DFT results

Task: estimate the DFT-r2SCAN result for Pb5HgSe6 (C2/m) (-1.5% biaxial strain in the (001) plane).
Answer: volume 28.2 Å³ per atom

Q: What does DFT-r2SCAN give for Cu4O3 (I4_1/amd)?
A: The volume is 11.8 Å³ per atom.
Measurements on Cu4O3 (I41/amd) find a volume of 12.09 Å³/atom (diffraction).

Q: What does DFT-PBEsol give for YRu2Cd3 (P6/mmm) (under 15 GPa)?
A: The volume is 17.6 Å³ per atom.

Task: estimate the GFN1-xTB (tight binding) result for laitakarite (Bi4Se3).
Answer: volume 27.5 Å³ per atom
Measurements on it find a volume of 30.08 Å³/atom (diffraction).